{"compound": "europium rhodium hydride (Eu2RhH6)", "space_group": "Fm-3m", "method": "r2SCAN meta-GGA", "maximum atomic magnetic moment μ_max [Bohr magnetons]": 6.78, "μ_0M_s [T]": 1.59, "modulus of the electron spin polarization P(E_F) [%]": 20}
{"compound": "ZnSnSb2", "space_group": "I-42d", "system": "temperature: 300", "measured": "thermal conductivity = 4.1 W/(m K) (polycrystal, 85% dense, 295 K, less the electrons' part, laser flash)", "method": "r2SCAN+rVV10", "lattice thermal conductivity along the most conductive direction at 300 K (BTE, r2SCAN) [W/mK]": 12.62, "isotopically pure average lattice thermal conductivity at 300 K (r2SCAN, BTE) [W/mK]": 12.67, "four-phonon contribution to the total scattering rate of heat-carrying phonons at 300 K (BTE, r2SCAN) [%]": 15.3, "thermal-conductivity-weighted median phonon mean free path at 300 K from r2SCAN BTE calculations [nm]": 187.4, "r2SCAN phonon thermal conductivity in the a direction at 300 K from Boltzmann transport theory [W/mK]": 12.62, "lattice thermal conductivity along the b axis at 300 K (BTE, r2SCAN) [W/mK]": 12.62}